Computed values

monoclinic NaPF6 (sodium hexafluorophosphate) in P2_1/c, No. 14 by r2SCAN -> atomic volume 13.1 Å3/atom; vs experiment: NaPF6 (Fm-3m): volume = 13.79 Å³/atom (diffraction)
tetragonal RhPtAl2 in P4/mmm, No. 123 by r2SCAN -> atomic volume 13.8 Å3/atom
monoclinic Mg3VO4 in P2_1/m, No. 11 by r2SCAN -> atomic volume 9.4 Å3/atom
Mn2RuSi in F-43m by r2SCAN -> atomic volume 12.7 Å3/atom
FeCoSi in Pnma, no spin by r2SCAN -> atomic volume 10.3 Å3/atom
tetragonal NaLuO2 in P4/mmm, No. 123 by r2SCAN -> atomic volume 12.1 Å3/atom
CsTlF2 in C2/c by r2SCAN+rVV10 -> atomic volume 23.7 Å3/atom
tetragonal CdZn(SeCN)4 (zinc cadmium selenocyanate) in I-4, No. 82 by r2SCAN -> atomic volume 22.1 Å3/atom; vs experiment: volume = 21.24 Å³/atom (291 K, diffraction)
orthorhombic TlCuSe in Cmcm, No. 63 by r2SCAN+rVV10 -> atomic volume 25.8 Å3/atom
AgF3 in R-3c by r2SCAN -> atomic volume 15.2 Å3/atom
TmAsS in Pnma by r2SCAN -> atomic volume 19.9 Å3/atom
tetragonal CrV2O6 in P4_2nm, No. 102 by r2SCAN+U -> atomic volume 9.8 Å3/atom
Li2FeCrO4 in I-4m2 by r2SCAN+U -> atomic volume 8.7 Å3/atom
tetragonal Hf2Pd2Sn in P4/mbm, No. 127 by r2SCAN -> atomic volume 18.9 Å3/atom
orthorhombic BaCuScSe3 in Cmcm, No. 63 by r2SCAN+rVV10 -> atomic volume 23.7 Å3/atom
tetragonal Hf3Ga2 in P4/mbm, No. 127 by PBE -> atomic volume 19.4 Å3/atom
orthorhombic K2SbF5 (potassium pentafluoroantimonate(III)) in Cmcm, No. 63 by r2SCAN -> atomic volume 16.9 Å3/atom; vs experiment: volume = 17.31 Å³/atom (diffraction)
monoclinic Ni5O4(SO4)2 in C2/m, No. 12 by r2SCAN+U -> atomic volume 10.7 Å3/atom
MnI2 in P-3m1 by r2SCAN+rVV10 -> atomic volume 33.4 Å3/atom
monoclinic Sr2Mn2As2O in P2_1/m, No. 11 by r2SCAN -> atomic volume 23.0 Å3/atom
trigonal Cs2Ta4O11 in P-3m1, No. 164 by r2SCAN -> atomic volume 14.8 Å3/atom
orthorhombic Fr3NiCl5 in Cmcm, No. 63 by r2SCAN+U -> atomic volume 36.0 Å3/atom
MnV4O5 in R-3m by r2SCAN+U -> atomic volume 10.2 Å3/atom
rhombohedral GaMoO3 in R32, No. 155 by r2SCAN+U+rVV10 -> atomic volume 10.7 Å3/atom